{"compound": "rammelsbergite (NiAs2)", "space_group": "Pnnm", "system": "(001) surface, 7.1 Å film", "method": "r²SCAN", "density of states within about 0.2 eV of the Fermi level [states/eV per atom]": 0.534}
{"compound": "tetragonal LaSi2NbO8 (100) surface", "space_group": "I-4m2", "system": "6.9 Å film", "method": "HSE06@PBE", "calculated smallest direct gap [eV]": 4.535}
{"compound": "TiZrCN", "space_group": "R3m", "method": "r²SCAN", "density of states within about 0.4 eV of the Fermi level [states/eV per atom]": 0.289}
{"compound": "Na4AgCl5", "space_group": "C2/m", "method": "GGA-PBEsol", "calculated widest gap near the Fermi level [eV]": 2.772, "calculated gap between filled and empty levels [eV]": 2.772}
{"compound": "rhombohedral GaInS3", "space_group": "R32", "method": "HSE06@PBE", "calculated band gap [eV]": 0.99, "observed": "GaInS3 (P61): band gap = 2.73 eV (imaging spectroscopic ellipsometry)"}
{"compound": "orthorhombic NbTa2TiC4", "space_group": "Cmmm", "system": "B_C (next to 1 Nb, 4 Ta and 1 Ti), 25% B", "method": "GGA-PBEsol", "density of states within about 0.4 eV of the Fermi level [states/eV per atom]": 0.318}
{"compound": "trigonal Zn2CdMgO4", "space_group": "P3m1", "method": "PBEsol+D3(BJ)", "mean electron effective mass [m_e]": 0.16}
{"compound": "rhombohedral InGaY2N4", "space_group": "R-3m", "system": "V_In (q = 0), 32-atom cell", "method": "r²SCAN", "remark": "doubtful: the moment doesn't fit the electron count, so bands are partly filled on this k-mesh", "net spin moment of the cell [μB]": 2.804, "largest spin moment on one atom [μB]": 0.291}
{"compound": "trigonal BeMgO2 (11-20) surface", "space_group": "P3m1", "system": "13.5 Å film", "method": "LDA", "remark": "doubtful: it includes the strain energy of another functional's geometry", "surface energy [J/m2]": 1.03}
{"compound": "trigonal CSi3 (11-20) surface", "space_group": "P3m1", "system": "8.4 Å film", "method": "LDA", "remark": "doubtful: it includes the strain energy of another functional's geometry", "surface energy [J/m2]": 0.84}
{"compound": "monoclinic ZrSSe", "space_group": "C2/m", "system": "isolated sheet, 2 layers", "method": "LDA", "cleavage energy [J/m2]": 0.26}
{"compound": "orthorhombic Co2P", "space_group": "Pnma", "method": "PET-OMat-S (machine-learned potential)", "volume [Å³/atom]": 10.7, "observed": "volume = 10.92 Å³/atom (diffraction)"}